Task: estimate the DFT (LDA) result for trigonal Sc₃C₂ [P3̄m1].
Answer: electronic DOS in a window of about ±0.2 eV centered on the Fermi energy 0.514 states/eV per atom

Q: What does hybrid DFT (HSE06) give for K2ScInI4Br2 [P-1]?
A: The calculated bandgap is 2.87 eV.

Task: estimate the PET-OMat-S (machine-learned potential) result for Y2RuNi [P4/mmm].
Answer: volume per atom 19.5 Å³ per atom

Measurements on unstrained LuH2 (Fm-3m) find a highest zone-centre phonon of 1200 cm⁻¹ (powder, Raman spectroscopy).
Task: estimate the DFT (r2SCAN) result for fluorite-type LuH2 [Fm-3m] (+1.5% shear strain between [001] and [110]) (remark: without LO-TO splitting).
Answer: maximum zone-center phonon frequency (no LO-TO splitting) 1224 1/cm